DFT results

Calculations on the (30-1) B5As3S3 surface in Cc with r2SCAN+rVV10 (remark: may be polar) yield an E_surf of 1.2 J/m^2.

Calculations on the (100) orthorhombic SmTiO3 surface with r²SCAN (remark: on (100), with the saddle 0.51 eV below the gas) yield a r2SCAN E_act for surface dissociation of NH3 (gas-phase initial state) of 0.00 eV.

With r2SCAN+U ΔSCF, scaled to measurement, we obtain for BaSrSF2 in Amm2 an estimated E_abs (Ce³⁺, lowest 4f→5d) of 3.62 eV.

Calculations on Pb18PdZr5Ti12O54 in Pm with HSE06 yield a calculated E_g^SOC of 2.41 eV.

Experimentally, FeN (F-43m) has a volume of 9.99 Å³/atom (diffraction). Calculations on iron nitride (FeN) in F-43m with r²SCAN yield an atomic volume of 11 Å³/atom.

Calculations on SiSe2 in P2/c with r2SCAN+rVV10 yield a net magnetic moment μ of 0.0 μB/atom.

Calculations on Ba2SrLa5Ga12 intermetallic in Pmm2 with r2SCAN+rVV10 yield an atomic volume of 27 Å³/atom.

With r²SCAN, we obtain for LaGe in Cmcm a volumetric mass density of 6.50 g/cm³, an atomization energy per atom of 4.84 eV atom⁻¹ and a density of states at the Fermi energy of 0.559 per eV per atom.

With r²SCAN, we obtain for hafnium nickel aluminum antimonide (Hf2Ni2AlSb) in I-42d a bulk modulus B of 139 GPa.

Calculations on RbCa23Zr3TaO32 in Cm with r2SCAN0 yield a ΔE_f of -3.3 eV atom⁻¹.

Calculations on strontium silver selenide (Sr2Ag3Se4) in P-3m1 with r²SCAN yield a bulk modulus B of 46 GPa.

Calculations on the (0001) surface of KTi4Mo2N7 in P-3m1 with r²SCAN yield an E_vac − E_F of 2.3 eV.